Within DFT-HSE06, SrCaBN₂Cl [#62] is found to have a calculated Eg^dir of 4.20 eV.
Within DFT-HSE06, SrInSnBr5 [P21/c] is found to have a calculated Eg^dir of 3.61 eV and a calculated fundamental gap including spin–orbit effects of 3.50 eV.
HfSnO₄ [#13] was studied in DFT-HSE06, where its calculated Eg^dir equals 5.25 eV.
Experimentally, Gd2O3 (C2/m) has an optical gap of 5.1 eV (roughly, at an unstated temperature, by electron energy-loss spectroscopy, on a thinned polycrystal). Within DFT-HSE06, bixbyite Gd₂O₃ is found to have a calculated Eg^dir of 5.18 eV.